DFT results

Q: What does HSE06 give for Rb2TiO3 [Cmcm]?
A: The calculated least direct gap is 5.23 eV and the calculated band gap with spin-orbit coupling is 5.23 eV.

Q: What does HSE06 give for rhombohedral KIn(CO₃)₂ [#148]?
A: The calculated least direct gap is 6.07 eV and the calculated band gap with spin-orbit coupling is 5.40 eV.

Q: What does GW (G0W0@HSE06) give for triclinic ZnFeSn₂O₆ [#1]?
A: The calculated least direct gap is 1.59 eV, the calculated band gap with spin-orbit coupling is 1.60 eV, the quasiparticle weight at valence top is 0.76 and the quasiparticle weight at conduction bottom is 0.84.

Q: What does HSE06 give for orthorhombic BaS₃ [#18]?
A: The calculated least direct gap is 2.07 eV and the calculated band gap with spin-orbit coupling is 1.99 eV.
When BaS3 (P-421m) is measured, the optical gap is 2.6 eV (give or take 0.1, at room temperature, from a Tauc plot of transmittance, on a polycrystalline film) and the band gap is 2.51 eV (nanostructure, diffuse reflectance).

Q: What does HSE06 give for monoclinic Ag₂PbPdCl₈ [#10]?
A: The calculated least direct gap is 0.73 eV, the calculated band gap with spin-orbit coupling is 0.37 eV and the calculated least direct gap with spin-orbit coupling is 0.74 eV.

Q: What does HSE06 give for orthorhombic Cs₂NaCl₃ [#63]?
A: The calculated least direct gap is 6.23 eV and the calculated band gap with spin-orbit coupling is 6.21 eV.

Task: estimate the r2SCAN+U+rVV10 result for cubic Tl₆VBr₈ [#225].
Answer: calculated least direct gap 1.76 eV and calculated band gap with spin-orbit coupling 1.56 eV

Q: What does HSE06 give for V3SiS6 [P63/mcm]?
A: The calculated least direct gap is 0.81 eV.

Task: estimate the HSE06 result for LaPtAlO6 [P312].
Answer: calculated least direct gap 0.44 eV

Task: estimate the HSE06 result for monoclinic KTl₂UCl₈ [#10].
Answer: calculated least direct gap 1.96 eV

Q: What does HSE06 give for monoclinic Na₃Mg₂FeO₆ [#12]?
A: The calculated least direct gap is 2.79 eV.

Q: What does r2SCAN+rVV10 give for Ba2GeSe5 [P21/c]?
A: The calculated least direct gap is 1.50 eV.